Computed values

NaCu2VS4 [P-42m] by HSE06 hybrid DFT => calculated Eg^dir 2.186 eV, orientationally averaged effective hole mass (harmonic average) 0.758 m₀
LaHgGa [P63/mmc] by HSE06 hybrid DFT => mean atomic volume 25.5 A^3/atom
chalcopyrite CuAlS2 [I-42d] by r2SCAN meta-GGA => calculated band gap 2.30 eV [observed: band gap = 3.49 eV (chalcopyrite, 300 K, direct, electroreflectance)]
tetragonal V4CrS4 [I4/m] by optPBE-vdW => formation energy from the elements -0.92 eV/atom
orthorhombic ScTeCl [Pmmn] by PET-OMAD-S+D3(BJ) (machine-learned potential) => formation energy from the elements -1.63 eV/atom
C2H3N [P21/c], at 1.5 GPa by B3LYP+SOC => calculated band gap 8.25 eV
monoclinic Lu2Si2O7 [C2/m] by HSE06 hybrid DFT => unit-cell edge length a 6.763 Å, lattice parameter b 8.872 Å, lattice parameter c 4.732 Å, D_calc 6.198 g cm⁻³, average nearest-neighbour interatomic distance 1.732 Å, β (conventional cell) 102.1 degrees [observed: a = 6.762, b = 8.835, c = 4.711 Å (293 K, X-ray diffraction, on the paper's own axes), density = 6.23 g/cm³ (thortveitite type, monoclinic)]
monoclinic Li2CdPbO4 [P2/m] by MACE-MPA-0 (machine-learned potential) => bulk modulus B0 74 GPa